## monoclinic Mn2Mg3O6 (C2/m)
r2SCAN+U results
calculated bandgap energy: 2.42 eV

## alpha-WB, slab: large
r²SCAN results
r2SCAN Ead(H2O): -0.74 eV

## tetragonal Ta2B (I4/m)
r²SCAN results
volume per atom: 13.6 A^3/atom
lab value: Ta2B (I4/mcm): volume = 13.56 Å³/atom (diffraction)

## cubic ordered GaSb0.125As0.875 (F-43m)
the study of doping limits (r2SCAN, against HSE06's band edges) results
n-type doping limit (E_CBM − EF): -0.55 eV
lowest Fermi level attainable by p-type doping, referenced to the VBM: -0.77 eV

## monoclinic CsC5 (C2/c)
r2SCAN+rVV10 results
volume per atom: 13.0 A^3/atom

## tetragonal TeO2 (I41/a)
r2SCAN+rVV10 results
volume per atom: 20.0 A^3/atom
lab value: TeO2 (P41212): volume = 14.70 Å³/atom (diffraction)

## V4TcRu (Cmmm)
r²SCAN results
formation energy from the elements: -0.40 eV atom⁻¹

## orthorhombic AlScMg2O5 (Cmcm)
r²SCAN results
bulk elastic modulus: 190 GPa

## monoclinic TiLaSbO6 (P2/m)
G₀W₀@r2SCAN results
calculated minimum direct gap minus fundamental gap from G0W0, excluding exciton binding: 0.04 eV

## tetragonal Zn2Zr3Mg2 (I4/mmm)
r²SCAN results
shear modulus: 38 GPa
Young's modulus: 98 GPa

## hexagonal GaPtMgLi (P63mc)
r2SCAN+rVV10 results
formation energy from the elements: -0.65 eV atom⁻¹

## 2H-VSe2
r2SCAN+rVV10 results
interlayer sliding barrier: 1.45 meV/Å²
interlayer sliding barrier (at the harder gap if there are two): 1.45 meV/Å²

## tetragonal BeCu2SiTe4 (I-42m)
HSEsol results
volume per atom: 24.5 A^3/atom

## orthorhombic SnTiPbO6(0 1 0) slab (Pca21)
band alignment in G0W0 (on r2SCAN's bands) results
remark: about 0.8 eV less on a face of like energy
G0W0 ionization potential of the most stable surface: 8.84 eV
G0W0 electron affinity: 6.27 eV

## Fe5Ga2B2 (Cmce)
r²SCAN results
volume per atom: 10.8 A^3/atom

## tetragonal GaMnGe (P4/nmm)
r²SCAN results
volume per atom: 16.2 A^3/atom